{"formula": "Y2MnPt9", "sg": "I4/mmm", "xc": "PET-OMat-S (machine-learned potential)", "remark": "not the ground state", "elastic constant C44 [GPa]": 18.87, "Poisson's ratio (Hill average)": 0.403, "longitudinal speed of sound in a polycrystal [km/s]": 3.547, "transverse speed of sound in a polycrystal [km/s]": 1.430, "elastic Debye temperature [K]": 188.3}
{"formula": "Nb4CoPt3Si4", "sg": "Pm", "case": "on the lattice of Nb4CoPt3Ge4", "xc": "r2SCAN", "density of states within about 0.4 eV of the Fermi level [states/eV per atom]": 0.569}
{"formula": "trigonal ordered PbCd0.5Zn0.5OS", "sg": "P3m1", "xc": "rVV10", "mean electron effective mass [electron masses]": 0.35}
{"formula": "tetragonal LiNbIrAl", "sg": "P4222", "xc": "LDA", "remark": "doubtful: it includes the strain energy of another functional's geometry", "energy relative to the F-43m order [meV/atom]": 369.5}
{"formula": "monoclinic O2IF", "sg": "Cc", "xc": "HSE06+D3", "remark": "doubtful: two programs disagree under rev-vdW-DF2", "volume [Å³ per atom]": 16.2}
{"formula": "hexagonal Fe6AlSi", "sg": "P-6m2", "xc": "PBEsol", "formation energy [eV per atom]": -0.23}
{"formula": "ZrIrCuAl", "sg": "P-43m", "xc": "r2SCAN", "volume [Å³ per atom]": 15.7}
{"formula": "ThCr2Si2-type BaRh2As2", "sg": "I4/mmm", "case": "-1% [001] uniaxial strain", "xc": "PBEsol", "density of states within about 0.2 eV of the Fermi level [states/eV per atom]": 0.655, "energy relative to the unstrained cell [meV/atom]": 0.547, "uniaxial stress, positive in tension [GPa]": -0.657}
{"formula": "orthorhombic Cu5Fe", "sg": "Cmmm", "xc": "r2SCAN", "remark": "doubtful: two programs disagree under PBEsol", "net magnetic moment [μB per atom]": 0.52}
{"formula": "orthorhombic CaFeIrGe2", "sg": "F222", "case": "F222 ordering", "xc": "r2SCAN", "density [g/cm³]": 8.174, "mean distance to the nearest neighbour [Å]": 2.573, "lattice constant a [Å]": 5.667, "lattice constant b [Å]": 10.62, "lattice constant c [Å]": 17.56}
{"formula": "triclinic CuV2O6", "sg": "P-1", "xc": "HSE06", "volume [Å³ per atom]": 13.1}
{"formula": "rhombohedral CsHgN3O6", "sg": "R3", "xc": "HSE06+BSE", "binding energy of the lowest direct exciton [eV]": 1.789, "energy of the lowest bright exciton [eV]": 2.936}
{"formula": "monoclinic C6H6S6", "sg": "P21/c", "case": "P = 4.5 GPa", "xc": "r2SCAN+D3(BJ)", "volume [Å³ per atom]": 11.2, "experiment": "C6H6S6 (P21/c) at ambient pressure: volume 14.51 Å³/atom (293 K, diffraction)"}
{"formula": "AuZn5", "sg": "P21/m", "xc": "PET-OMat-S (machine-learned potential)", "remark": "without LO-TO splitting", "highest zone-center phonon frequency [cm⁻¹]": 188}
{"formula": "SrMnAlIn2", "sg": "P4/mmm", "xc": "PBEsol", "remark": "not the ground state; doubtful", "elastic constant C33 [GPa]": 166.1, "elastic constant C44 [GPa]": 14.03, "Poisson's ratio (Hill average)": 0.312, "longitudinal speed of sound in a polycrystal [km/s]": 4.307, "transverse speed of sound in a polycrystal [km/s]": 2.250, "elastic Debye temperature [K]": 262.5}
{"formula": "cubic K2NaNF6", "sg": "Fm-3m", "xc": "r2SCAN+D3(BJ)", "lowest optical phonon at the zone centre (negative if imaginary) [cm⁻¹]": 77.86, "mean electronic relative permittivity": 2.635, "long-wavelength refractive index (mean over directions)": 1.623, "birefringence (extraordinary less ordinary index)": 0.000}